crystal & symmetry & case & functional & remark & result & measured \\
\hline
Bi$_2$Te$_3$ & C2, No. 5 & - & r2SCAN+rVV10 & - & direction-averaged hole mass m$_h$ (harmonic mean) 0.321 m_e & Bi2Te3 (R-3m): hole mass 0.2 m_e (300 K) \\
NaCaHfNbO$_6$ & F$\bar{4}$3m, No. 216 & - & DFT (PBEsol) & doubtful & direction-averaged hole mass m$_h$ (harmonic mean) 1.469 m_e & - \\
MgGaInSe$_2$STe & P1, No. 1 & - & SG4 & - & direction-averaged hole mass m$_h$ (harmonic mean) 0.326 m_e & - \\
HfTi$_2$S$_6$ & C2/m, No. 12 & - & r2SCAN+D3(BJ) & - & direction-averaged hole mass m$_h$ (harmonic mean) 0.346 m_e & - \\
chalcopyrite AgGaSe$_2$ & - & sheared by +2.25% between the [110] and [001] axes & DFT (r2SCAN) & - & direction-averaged hole mass m$_h$ (harmonic mean) 0.246 m_e; elastic strain energy 0.840 meV/atom; stress in shear 0.483 GPa & - \\
cubic PtLi$_2$Cl$_6$ & Fm$\bar{3}$m & - & OFR2 & - & direction-averaged hole mass m$_h$ (harmonic mean) 2.061 m_e & - \\
Lu$_2$Al$_3$P$_3$S$_3$ & Pmm2, No. 25 & - & AM05 & - & direction-averaged hole mass m$_h$ (harmonic mean) 1.309 m_e & - \\
KLiSn4Cl10 & I422 & - & DFT (PBEsol) & - & direction-averaged hole mass m$_h$ (harmonic mean) 1.201 m_e & - \\
CsMg4Bi3 & P4/mmm & - & DFT-LDA & - & direction-averaged hole mass m$_h$ (harmonic mean) 0.780 m_e & - \\
C$_{24}$H$_{16}$F$_4$I$_2$N$_2$ & P$\bar{1}$, No. 2 & - & MS-PBEl & - & direction-averaged hole mass m$_h$ (harmonic mean) 2.981 m_e & - \\
Bi2O2Se & I4/mmm & +1.5% uniaxial strain along [100] & PBEsol+D3(BJ) & doubtful: the gap is so narrow that the bands may be inverted & direction-averaged hole mass m$_h$ (harmonic mean) 0.463 m_e & unstrained Bi2O2Se (I4/mmm): hole mass 2.41 m_e (single crystal, longitudinal, ARPES) \\
Ag$_2$Se & Pn$\bar{3}$m, No. 224 & - & AM05 & - & direction-averaged hole mass m$_h$ (harmonic mean) 0.875 m_e; elastic stiffness constant C$_{11}$ 36.63 GPa; elastic stiffness constant C$_{12}$ 36.78 GPa; elastic stiffness constant C$_{44}$ -1.84 GPa & Ag2Se (P212121): hole mass 0.54 m_e \\
C$_{16}$H$_8$N$_2$ & P$\bar{1}$, No. 2 & 1 GPa & r2SCAN+D3(BJ) & doubtful: the cell isn't fully relaxed & direction-averaged hole mass m$_h$ (harmonic mean) 2.345 m_e & - \\
Cd$_2$GeTe$_4$ & I$\bar{4}$2m, No. 121 & - & DFT (r2SCAN) & doubtful & direction-averaged hole mass m$_h$ (harmonic mean) 0.328 m_e & - \\
Tl$_2$Cu$_2$HfSe$_4$ & C2/m, No. 12 & - & DFT (r2SCAN) & doubtful & direction-averaged hole mass m$_h$ (harmonic mean) 0.726 m_e & - \\
KCd$_2$InS$_4$ & I$\bar{4}$2m, No. 121 & - & LMBJ & - & direction-averaged hole mass m$_h$ (harmonic mean) 1.189 m_e & - \\
CsAu & Pm$\bar{3}$m, No. 221 & - & rSCAN & - & direction-averaged hole mass m$_h$ (harmonic mean) 0.198 m_e & - \\
LiSb3O4Br2 & Amm2 & - & r2SCAN+D4 & - & direction-averaged hole mass m$_h$ (harmonic mean) 0.833 m_e & - \\
CaN$_6$ & Fddd, No. 70 & (100)-plane biaxial strain: -2.4% & DFT (r2SCAN) & doubtful & direction-averaged hole mass m$_h$ (harmonic mean) 4.454 m_e & - \\
Zn$_4$P$_6$N$_{12}$S & I$\bar{4}$3m, No. 217 & uniaxial ε_[111] = -4.5%, ε$_⊥$ = 0 & DFT (r2SCAN) & doubtful & direction-averaged hole mass m$_h$ (harmonic mean) 1.883 m_e & - \\
SeOH$_2$ & Pca2$_1$, No. 29 & 4.5 GPa & r2SCAN+D3(BJ) & doubtful & direction-averaged hole mass m$_h$ (harmonic mean) 1.361 m_e & - \\
wurtzite-kesterite Cu$_2$ZnSiS$_4$ & - & (001) plane strained biaxially by -4.5%, remaining dimensions unchanged & DFT (PBEsol) & - & direction-averaged hole mass m$_h$ (harmonic mean) 0.729 m_e; elastic strain energy 53.91 meV/atom; mean in-plane stress σ$_∥$ (positive = tensile) -11.79 GPa & - \\
GaLuO$_3$ & Cmcm, No. 63 & - & TASK & - & direction-averaged hole mass m$_h$ (harmonic mean) 1.258 m_e & - \\
Na$_2$ZnMnCl$_6$ & R3, No. 146 & - & DFT (r2SCAN) & doubtful & direction-averaged hole mass m$_h$ (harmonic mean) 1.323 m_e & - \\